First-principles data

At the DFT-r2SCAN level, gamma-TiCu (P4/nmm, tetragonal) shows a formation energy per atom of -0.1 eV per atom. Experimentally, it has a formation enthalpy of -19.2 kJ/mol (powder, high-temperature calorimetry).